First-principles data

GaLiCs$_2$H$_4$F$_2$ (C2/m) / GGA-PBEsol / mean electronic relative permittivity 3.202 / long-wavelength refractive index (mean over directions) 1.789
δ-WN / revPBE (remark: doubtful: it includes the strain energy of another functional's geometry) / energy of formation -0.11 eV per atom [expt.: formation enthalpy -24.5 kJ/mol (δ, WC-type, 298 K)]
NiAs-type SnAu(10$\bar{1}$0) slab, 18.8 Å slab / GGA-PBEsol / work function 4.32 eV
LaB4C2 (Amm2), neutral B vacancy (5-fold site), 28-atom cell / GGA-PBE / density of states within about 0.4 eV of the Fermi level 0.102 states/eV per atom
GeSi$_3$O$_8$ (C2), O$_\text{i}^{×}$ defect, 24 atoms per supercell, pure elements as reference / GGA-PBEsol (remark: doubtful: it includes the strain energy of another functional's geometry) / defect formation energy 1.68 eV
molybdenite (MoS$_2$) (P6$_3$/mmc), V$_\text{Mo}^{×}$ defect, +2% biaxial strain in the (0001) plane, 24-atom supercell / DFT-LDA (remark: doubtful: the moment doesn't fit the electron count, so bands are partly filled on this k-mesh) / net spin moment of the cell 1.74 μB / largest spin moment on one atom 0.224 μB
SbTaS$_2$Se$_2$ (P$\bar{6}$m2) / GGA-PBE (remark: doubtful: it includes the strain energy of another functional's geometry) / energy of formation -0.29 eV per atom
hexagonal InSc$_3$, H$_\text{i}^{×}$ defect, 24-atom host supercell, In-rich regime / PET-MAD-S 1.6 (machine-learned potential) / defect formation energy -0.74 eV
Ta$_3$Ge$_4$Si$_2$(0 0 1) slab (C2), 20.0 Å slab / PET-OMat-S (machine-learned potential) / surface energy 1.72 J/m²
La$_4$P$_3$N (Pm$\bar{3}$m) / PET-OMAD-S (machine-learned potential) / elastic Debye temperature 263.4 K
beta-FeB(0 0 1) slab (Pnma), 4.0 Å slab / GGA-PBE / mean distance to the nearest neighbour 1.872 Å / distance between the film's outermost nuclei 2.857 Å / shortest distance between two atoms 1.674 Å
PbSi$_2$Ge$_3$(1 0 0) slab (I$\bar{4}$m2), 6.2 Å slab / GGA-PBE / mean distance to the nearest neighbour 2.558 Å / distance between the film's outermost nuclei 4.654 Å / shortest distance between two atoms 2.434 Å
PtMo (Pmma) / PBE+rVV10L (remark: doubtful: it includes the strain energy of another functional's geometry) / energy of formation -0.33 eV per atom
TaZrHf$_2$O$_8$ (Amm2), V$_\text{O}^{×}$ defect (site 6 of 6), 24 atoms per supercell, pure elements as reference / GGA-PBEsol / defect formation energy 4.85 eV
pyrite-type NiAs$_2$ (Pa$\bar{3}$) / GGA-PBEsol / volume 15.5 Å³ per atom [expt.: volume 16.01 Å³/atom (diffraction)]
W5Mo (Cmmm) / GGA-PBE / density of states within about 0.2 eV of the Fermi level 0.493 states/eV per atom
Al$_3$Ga(0 1 0) slab (C2/m), 14.6 Å slab / rev-vdW-DF2 / work function 4.31 eV
W$_2$Se$_3$Te (C2/m), sheet, layer count 1 / PBE+D3(BJ) (remark: doubtful) / mean electron mass 0.51 electron masses
Al$_2$InSb$_3$(11$\bar{2}$0) slab (P3m1), 8.9 Å slab / r2SCAN meta-GGA / mean distance to the nearest neighbour 2.689 Å / distance between the film's outermost nuclei 7.656 Å / shortest distance between two atoms 2.651 Å
Ba2SrHfTi2O9 (Cmmm) / GGA-PBEsol / mean electron mass 0.63 electron masses
rock-salt PbTe (Fm-3m), neutral Pb vacancy, 32-atom cell / WC (remark: doubtful) / net spin moment of the cell 0.001 μB
Ge4TeSe3 (R3m), neutral Te vacancy, 32-atom cell / GGA-PBE / calculated gap between filled and empty levels 0.176 eV
Al$_6$SbAs$_4$P (Cm) / RPBE / volume 24.9 Å³ per atom
hexagonal LaCl$_3$ / GGA-PBE / lattice constant a 7.604 Å / lattice constant c 4.379 Å / density 3.714 g/cm³ / mean distance to the nearest neighbour 2.960 Å / shortest distance between two atoms 2.960 Å [expt.: a = 7.483, c = 4.364 Å (hexagonal), density 3.842 g/cm³ (hexagonal, 293 K)]